DFT-r2SCAN run on YbZn2 [Imma] finished: V/N = 20 Å3/atom [observed: volume 21.13 Å³/atom (diffraction)]
DFT-r2SCAN run on beta-CeZnPO, T/K = 300 finished: median mean free path of heat-carrying phonons = 67 nm, median group velocity of heat-carrying phonons = 2.7 km/s, median τ of heat-carrying phonons = 25 ps